Calculations on a Zn atom occupying a Mg lattice site in Mg1 Ti1 [P4/nmm] (1 in every 18 substituted) with HSE12s yield a N(E) within ~0.4 eV of E_F of 0.476 states/eV per atom.

With r2SCAN meta-GGA, we obtain for a neutral Zn vacancy in Be1 S2 Zn1 [Pna21] (32 atoms/cell) (remark: doubtful: the moment doesn't fit the electron count, so bands are partly filled on this k-mesh) a calculated largest E_g near the Fermi energy of 3.889 eV and a calculated HOMO-LUMO gap of 0.000 eV.

With BEEF-vdW, we obtain for Co3 Fe2 (10-11) [R-3m] (8.5 Å slab) (remark: not the ground state) a N(E) within ~0.2 eV of E_F of 0.998 states/eV per atom, a spin polarisation near the Fermi level of -68.65 % and a maximum atom-resolved spin moment of 2.773 μ_B.

Calculations on a neutral Sn vacancy in C1 Sc1 Sn1 Zr1 [P-3m1] (32 atoms/cell) with DFT (PBEsol) yield a N(E) within ~0.4 eV of E_F of 0.430 states/eV per atom.

Calculations on Mo3 Nb1 V1 [Cmcm] with SG4 (remark: doubtful: it includes the strain energy of another functional's geometry) yield an E_f of -0.10 eV/atom.

With HSE06 hybrid DFT, we obtain for Cu7 Nb6 (10-11) [R-3m] (12.6 Å slab) a work function φ of 3.84 eV.

Calculations on a neutral Hf vacancy in C1 Hf2 Sn1 [R-3m] (vs. pure elements, 28 atoms/cell) with r2SCAN meta-GGA yield a formation enthalpy of 2.98 eV.

Calculations on Bi substituting for As in CdAs2 [I4122] (1 in 16) with HSE06 hybrid DFT yield a calculated largest E_g near the Fermi energy of 0.798 eV and a calculated HOMO-LUMO gap of 0.798 eV. As measured, undoped CdAs2 (I4122) has a band gap of 1.0 eV (approximate value, crystalline).

With HSE06 hybrid DFT, we obtain for a Ge atom occupying a C lattice site in Ag1 C1 N1 O1 [R-3] (8.33% Ge-doped) a unit cell dimension c of 5.731 Å.

With DFT (PBEsol), we obtain for the (110) surface of HfZr3CN3 [P4mm] (6.9 Å film) a work function φ of 2.54 eV.

Calculations on a neutral Hf self-interstitial in Hf2 S5 Ta1 Te1 [P3m1] (36 atoms/cell) with DFT-LDA yield a N(E) within ~0.4 eV of E_F of 0.311 states/eV per atom.

With r2SCAN meta-GGA, we obtain for a Cd atom occupying an In lattice site in In3 Ti5 [P63/mcm] (1 in every 12 substituted) a N(E) within ~0.4 eV of E_F of 1.132 states/eV per atom.

Calculations on La4AsPTe2 [Pmm2] with r2SCAN meta-GGA yield a B_0 of 64 GPa.

With HISS, we obtain for Nb1 S4 Tl3 [I-43m] a calculated largest E_g near the Fermi energy of 3.401 eV and a calculated HOMO-LUMO gap of 3.401 eV. Measurements on it find an optical gap of 2.5 eV (optical transmittance edge).

Calculations on a neutral Nb vacancy in Zr2NbAu [P4/mmm] (32-atom cell) with r2SCAN+D3(BJ)-ATM yield a N(E) within ~0.4 eV of E_F of 0.996 states/eV per atom.

With HSE06 hybrid DFT, we obtain for a neutral O interstitial in GaAl4As3Sb2 [I-4m2] (30-atom cell) a maximum atomic displacement in the host lattice of 0.804 Å.

Calculations on Li2TeI6 [R-3] with HSE12s (remark: doubtful) yield a direction-averaged hole mass m_h (harmonic mean) of 1.530 mₑ.

Calculations on the (001) surface of YAl [Cmcm] (6.6 Å film) with r2SCAN meta-GGA yield a work function φ of 3.44 eV.

With DFT (PBEsol), we obtain for a thin (11-20)-oriented layer of NaTiS2 (sodium titanium disulfide) (thickness of about 10 Å, with substitution of the outermost Na by Li) a work function φ of 4.21 eV.

With HSE06 hybrid DFT, we obtain for In7Al28As12S2Sb21 [P1] (close pair) a calculated largest E_g near the Fermi energy of 0.627 eV and a calculated HOMO-LUMO gap of 0.627 eV.

With HSE06 hybrid DFT, we obtain for the (10-11) surface of CaSn2Bi2 [R-3m] (11.6 Å film) (remark: doubtful: it includes the strain energy of another functional's geometry) a specific surface energy of 0.72 J/m^2.

Calculations on Ca1 Sr8 [I4/mmm] with DFT (PBEsol) yield an atomic volume of 50.5 Å3/atom.

Calculations on a neutral Rh-on-Zn antisite defect in B1 Rh2 Zn1 [P21/m] (32 atoms/cell) with r2SCAN meta-GGA yield a N(E) within ~0.4 eV of E_F of 0.429 states/eV per atom.

With r2SCAN meta-GGA, we obtain for neutral H at an interstitial site in Ca6 Mo1 O8 [Fm-3m] (30 atoms/cell) a N(E) within ~0.4 eV of E_F of 0.078 states/eV per atom, a spin polarisation near the Fermi level of 99.91 %, a total magnetic moment per cell of 5 μ_B and a maximum atom-resolved spin moment of 1.758 μ_B.

With DFT (PBEsol), we obtain for Pt1 Pu2 (001) [Pnma] (13.8 Å slab) a N(E) within ~0.2 eV of E_F of 4.178 states/eV per atom, a spin polarisation near the Fermi level of 88.10 % and a maximum atom-resolved spin moment of 5.190 μ_B.

Calculations on the (100) surface of AgCd2AlO4 [I-42m] (12.6 Å film) with DFT (PBEsol) yield a specific surface energy of 1.19 J/m^2.

Calculations on Ag substituting for Zn in Hg4ZnSe5 [I-4m2] (1 in 5) with HSE06 hybrid DFT yield a calculated HOMO-LUMO gap of 0.000 eV.

Calculations on Co1 Mn2 O6 [P-31m] with rVV10 (remark: doubtful) yield an atomic volume of 10.4 Å3/atom.

With DFT (PBEsol), we obtain for Mo5 Ta2 (101) [I4/mmm] (9.4 Å slab) a specific surface energy of 3.73 J/m^2.

Calculations on Ba1 Ca1 Pb1 [P4/nmm] with DFT (PBEsol) yield an atomic volume of 38.3 Å3/atom.

With r2SCAN meta-GGA, we obtain for L12 MnPd3 a N(E) within ~0.4 eV of E_F of 0.720 states/eV per atom, a spin polarisation near the Fermi level of -25.68 % and a maximum atom-resolved spin moment of 4.273 μ_B. Experimentally, MnPd3 (I4/mmm) has an ordered moment of 4 μB (for Mn, give or take 0.2, by neutron diffraction, on a polycrystal).

With HSE06 hybrid DFT, we obtain for the (110) surface of Tl2GeF6 [Fm-3m] (9.0 Å film) an IP of 8.56 eV.